DFT results

HSE12s gives Ag3PO4 (R3c) an optical absorption threshold at 10 per micron of 4.540 eV, a reflectance (589 nm) of 10.27 %, an optical constant n at 589 nm of 1.943, an imaginary refractive index (589 nm) of 0.000, an optical constant n at 193 nm of 2.250 and an imaginary refractive index (193 nm) of 0.512. In the lab, Ag3PO4 (P-43n) shows a refractive index of 1.975 (powder, at 589 nm, grain immersion in index oils).
HISS predicts that substitutional Ga on the Si site (site 5 of 5) in PtNi3Si5 (platinum nickel silicide) (P3m1, #156) (substituted fraction x = 1/20) has an electronic DOS in a window of about ±0.4 eV centered on the Fermi energy of 0.211 states/eV per atom.
GGA-PBEsol gives Mg5RhCu4 intermetallic (P4/mmm, #123) an electronic DOS in a window of about ±0.4 eV centered on the Fermi energy of 0.316 states/eV per atom.
r²SCAN gives RuRhAl4 (Cmmm) a theoretical VBM–CBM gap of 0.00 eV.
r²SCAN predicts that a neutral Al monovacancy (10-fold site) in PdAl5 intermetallic (I4/mcm, #140) (Al-rich limit, 48-atom supercell) has a defect formation enthalpy ΔHf of 0.75 eV.
HSE12 predicts that a (101)-cut slab of Sr2YCu3O6 (strontium yttrium copper oxide) (thickness: approx. 11 Å, indexing: ordered cell, substitution: Au for outermost Cu) has a magnetization M of 0.11 μB/atom.
DD-PBE0 predicts that substitutional F on the O site (site 7 of 8) in HfTiGe2O8 (Pm, #6) (substituted fraction x = 1/32) has a theoretical largest Eg near the Fermi energy of 2.483 eV, a theoretical highest occupied to lowest unoccupied eigenvalue gap of 1.548 eV, a net spin magnetization integrated over the cell of 1 μB and a maximum atom-resolved spin moment of 0.348 μB.
r²SCAN gives ZrTi5Ga2C2 (Amm2) an electronic DOS in a window of about ±0.4 eV centered on the Fermi energy of 0.627 states/eV per atom and an enthalpy of mixing ΔH_mix from the Cmcm end members Ti3GaC and Zr3GaC of 15.02 meV per atom.
r²SCAN+SOC predicts that Tl5BiTe4 (C2/m) (remark: doubtful: the gap is so narrow that the bands may be inverted) has a hole effective mass (harmonic mean over directions) of 0.253 m_0.
GGA-PBEsol gives SrAgSbSe3 (P2_1/m, #11) an effective mass of electrons of 0.22 m_0.
GGA-PBEsol predicts that substitutional Nb on the Ta site (next to 12 Cr, 3 Hf and 1 Ta) in HfTa2Cr8Al intermetallic (P3m1, #156) (substituted fraction x = 1/6) has an electronic DOS in a window of about ±0.4 eV centered on the Fermi energy of 0.798 states/eV per atom.
HSE predicts that a (11-20) slab of InCrO2 (indium chromium oxide) (R-3m, #166) (7.5 Å slab) has a theoretical VBM–CBM gap of 0.00 eV.
r²SCAN+D3(BJ) gives substitutional Te on the Se site in Hf2PtS5Se (P3m1, #156) (substituted fraction x = 1/4) an a-axis lattice constant of 3.619 angstrom, a cell length c of 17.16 angstrom, an average of the 3 shortest interatomic distances from the doping site of 2.853 angstrom and a volume change per atom of 1.025 %.
GGA-PBEsol gives a (001) slab of CaCuBi intermetallic (P4/nmm, #129) (13.8 Å slab) (remark: doubtful) an electronic DOS in a window of about ±0.2 eV centered on the Fermi energy of 0.169 states/eV per atom.
EAM (force field) predicts that Co2Cu3AgAl4 (Amm2) has a bulk modulus K of 107 GPa.
PBEsol+D3 gives AsSeCl (C2/m, #12) a hole effective mass (harmonic mean over directions) of 0.584 m_0, a Hill shear modulus of 14.05 GPa, an isotropic Young's modulus in the Voigt–Reuss–Hill (VRH) scheme of 36.81 GPa and a ν_VRH of 0.309.
r²SCAN+rVV10 gives a neutral Sr interstitial in SrNi4SbAs2 (P4/mmm) (32-atom cell) an electronic DOS in a window of about ±0.4 eV centered on the Fermi energy of 0.792 states/eV per atom.
GGA-PBEsol predicts that Sn4Si4CGe7 (Pm) has an electronic DOS in a window of about ±0.4 eV centered on the Fermi energy of 0.095 states/eV per atom.
r²SCAN gives FePtCu2 intermetallic (I-4m2, #119) a magnetization M of 0.92 μB/atom.
LDA gives HfZr2Se3Te3 (Cm, #8) (remark: doubtful: it includes the strain energy of another functional's geometry) a formation energy per atom of -1.08 eV/atom.
rVV10 predicts that neutral W on the Nb site in NbWS4 (niobium tungsten sulfide) (P1, #1) (36-atom host supercell, chemical potentials taken from the elemental phases) has a defect formation enthalpy ΔHf of 0.77 eV.
vdW-DF gives a neutral Nb monovacancy in Ta2NbN3 (tantalum niobium nitride) (Amm2, #38) (30-atom host supercell, chemical potentials taken from the elemental phases) (remark: doubtful: it includes the strain energy of another functional's geometry) a defect formation enthalpy ΔHf of 2.94 eV.
r²SCAN+D4 predicts that P substituting for Se in Zn3SSeTe (Imm2) (1 in 5) has a substitution energy E_sub of 1.87 eV.
LDA gives a neutral Pb-on-Ge antisite (site 2 of 3) in PbGe4O9 (C2) (28-atom cell, from the pure elements) (remark: doubtful: it includes the strain energy of another functional's geometry) a defect formation enthalpy ΔHf of 3.01 eV.
N12-SX gives the (010) surface of Al2Si2O7 (P21/c) (4.7 Å film) a theoretical lowest direct band-gap energy E_dir of 6.082 eV.
r²SCAN gives Ga substituting for W (next to 6 Se) in NbW3S2Se6 (Imm2) (1 in 6) an electronic DOS in a window of about ±0.4 eV centered on the Fermi energy of 0.459 states/eV per atom.
HSE predicts that the (11-20) surface of BaCdOS (P63mc) (6.3 Å film) has a surface formation energy of 0.55 J/m2.
r²SCAN predicts that In5AlAsSb5 (Cm) has a theoretical highest occupied to lowest unoccupied eigenvalue gap of 0.182 eV.
r²SCAN predicts that a (110) slab of VPt4 intermetallic (I4/m, #87) (13.0 Å slab) has a work function of 5.03 eV.
GGA-PBEsol predicts that CaPdPtAu4 intermetallic (I-4m2, #119) has a formation energy per atom of -0.39 eV/atom.
GGA-PBEsol predicts that a (101) slab of MgTi2Ir2 intermetallic (P4/mbm, #127) (10.9 Å slab) has a surface formation energy of 2.16 J/m2.
GGA-PBEsol gives Br substituting for S (site 1 of 2) in Zr6B2CS3 (P-1) (1 in 9) an electronic DOS in a window of about ±0.4 eV centered on the Fermi energy of 0.340 states/eV per atom.